DFT results

wurtzite InSb (P63mc); DFT (PBE); mean atomic volume: 36.5 A^3/atom; vs experiment: InSb (F-43m): volume 34.12 Å³/atom (diffraction)
Sc2AlBi3 (P-6m2); DFT (PBE); density of states within about 0.2 eV of the Fermi energy: 0.393 states/eV per atom